Computed values

compound & space group & case & theory & result & lab value \\
\hline
HeY8N8 & F-43m & no spin & r2SCAN & ΔH_f -1.71 eV/atom & - \\
GaAlO3 & R32 & - & r2SCAN & theoretical direct band gap 5.11 eV & GaAlO3 (alloy, R-3c): band gap = 6.45 eV (film, XPS energy-loss onset) \\
Sc10Zr5Ru10Ag9Si & I4 & - & PBEsol & total magnetic moment per atom 0.00 μB/atom & - \\
PdAu9Ta12N10 & Pm & - & r2SCAN & calculated density 16.41 g/cm3; E_hull (compound itself excluded from the hull) 47 meV/atom; crystal binding energy relative to isolated atoms 6.38 eV/atom; electronic density of states at the Fermi level N(E_F) 0.13 per eV per atom & - \\